Simulation summary

## tetragonal HfZr3N4 (space group P4/mmm, No. 123), F_N (next to 6 Zr), on 1 of 16 sublattice sites
GAM results
density of states within about 0.4 eV of the Fermi energy: 0.368 states/eV per atom

## monoclinic PbCdSn2S4 (space group Pm, No. 6), V_Sn⁰ (3-fold site), 32-atom host supercell
HSE06 hybrid DFT results
theoretical largest energy gap near the Fermi level: 0.848 eV
theoretical energy gap between occupied and unoccupied states: 0.848 eV

## CaAg2GeSi (space group I4mm), neutral Ge-on-Si antisite, 25-atom cell, from the pure elements
HSE06 hybrid DFT results
remark: doubtful: it includes the strain energy of another functional's geometry
defect formation energy: -0.07 eV

## trigonal zinc sulfide (ZnS) (space group P3m1, No. 156), Sn_S (site 8 of 8), Sn doping level: 4.17%
r2SCAN meta-GGA results
remark: doubtful
theoretical energy gap between occupied and unoccupied states: 0.241 eV

## monoclinic Mg2Au3Ag4 (space group C2/m, No. 12)
DFT (PBEsol) results
average distance between Ag and its 12 nearest neighbours: 2.880 Å

## (110)-oriented tetragonal Fe4Pt4Ni surface (space group I4/mmm, No. 139), thickness t = 11.4 Å
HSE06 hybrid DFT results
remark: doubtful: the run may have ended in a false, metastable or unconverged electronic or spin state
density of states within about 0.2 eV of the Fermi energy: 0.301 states/eV per atom
spin polarisation in the vicinity of the Fermi level: -17.24 %
maximum atom-resolved spin moment: 3.521 Bohr magnetons

## monoclinic Sc4PSe2S (space group P2/m, No. 10), P_Se⁰ (site 1 of 2), 32-atom host supercell
rMS-RPBEl results
density of states within about 0.4 eV of the Fermi energy: 0.429 states/eV per atom

## rhombohedral TaW4S9Te (space group R3m, No. 160), V_S⁰ (site 6 of 9), 45-atom supercell, referenced to the pure elements
optB88-vdW results
remark: doubtful: it includes the strain energy of another functional's geometry
defect formation energy: 3.32 eV

## (100)-oriented tetragonal Ir8Rh surface (space group I4/mmm, No. 139), thickness t = 12.2 Å
HISS results
theoretical VBM–CBM gap: 0.00 eV

## orthorhombic HgNO3I (space group Pnma, No. 62), Li_i⁰, 48-atom supercell, referenced to the pure elements
vdW-DF2 results
remark: doubtful: it includes the strain energy of another functional's geometry
defect formation energy: -1.84 eV

## Bi2Te3 (space group R3m), sheet, 1 layer
GW (G₀W₀@r²SCAN) results
theoretical VBM–CBM gap: 1.53 eV
measured: Bi2Te3 (rhombohedral tetradymite, R-3m): band gap 0.14 eV (film, 10 layers, 300 K, ARPES)

## monoclinic YFeF6 (space group C2/m, No. 12), two-dimensional crystal, layer number N = 1
HSE06 hybrid DFT results
theoretical VBM–CBM gap: 5.27 eV

## monoclinic silica (SiO2) (space group P21, No. 4)
optB86b-vdW results
theoretical largest energy gap near the Fermi level: 5.487 eV
theoretical energy gap between occupied and unoccupied states: 5.487 eV
measured: SiO2 (amorphous): band gap 8.9 eV (approximate)

## hexagonal Pt3B (space group P6322, No. 182), C_B, on 1 of 6 sublattice sites
r2SCAN meta-GGA results
lattice parameter along the a axis: 5.054 Å
c lattice constant: 4.942 Å
mean dopant–neighbour distance over the 6 closest atoms: 2.098 Å
relative change in volume per atom: -0.205 %

## tetragonal IrFe8 (space group I4/mmm, No. 139)
HSE06 hybrid DFT results
net magnetic moment μ: 2.68 Bohr magnetons per atom

## hexagonal Pt2Si3 (space group P63/mmc, No. 194), Na_Si (6-fold site), on 1 of 18 sublattice sites
HSE06 hybrid DFT results
density of states within about 0.4 eV of the Fermi energy: 0.247 states/eV per atom

## L10 AuCu, In_Au, on 1 of 16 sublattice sites
r2SCAN meta-GGA results
density of states within about 0.4 eV of the Fermi energy: 0.284 states/eV per atom

## W2Mo2STe7 (space group P1), neutral H interstitial, 24-atom cell
r²SCAN+rVV10 results
largest displacement of a host atom: 0.314 Å

## W2S3Se (space group Imm2), neutral Se-on-W antisite (next to 4 S and 2 Se), 24-atom cell
r²SCAN+D3(BJ) results
average displacement of first-nearest-neighbor atoms away from the defect site: 0.067 Å
largest displacement of a host atom: 0.118 Å

## tetragonal Ti2FeCoSb2 (space group P-4m2, No. 115)
r2SCAN meta-GGA results
density of states within about 0.4 eV of the Fermi energy: 0.361 states/eV per atom
spin polarisation in the vicinity of the Fermi level: -72.35 %
maximum atom-resolved spin moment: 1.820 Bohr magnetons

## tetragonal La2MnReIn10 (space group I4/mmm, No. 139)
SevenNet-0 (machine-learned potential) results
Hill shear modulus: 19.59 GPa
VRH Young's modulus: 52.26 GPa
highest Γ-point phonon frequency of the simulation cell: 156.3 cm-1
alloy formation enthalpy from the P4/mmm parent compounds LaMnIn5 and LaReIn5: 0.849 meV/atom
Poisson's ratio (Hill): 0.334
longitudinal wave speed cL in a polycrystal: 3.142 km s⁻¹

## Ca3V2O8 (space group C2/m)
DFT-LDA results
theoretical VBM–CBM gap: 3.36 eV
measured: Ca3V2O8 (R3c): band gap 3.55 eV (powder, UV-vis diffuse reflectance)

## Ca3SiO (space group Imma), C substituting for Si, 1 in 6
r2SCAN meta-GGA results
ΔE_sub: 3.32 eV

## cubic SrPd4Ag (space group F-43m, No. 216)
OFR2 results
density of states within about 0.4 eV of the Fermi energy: 0.624 states/eV per atom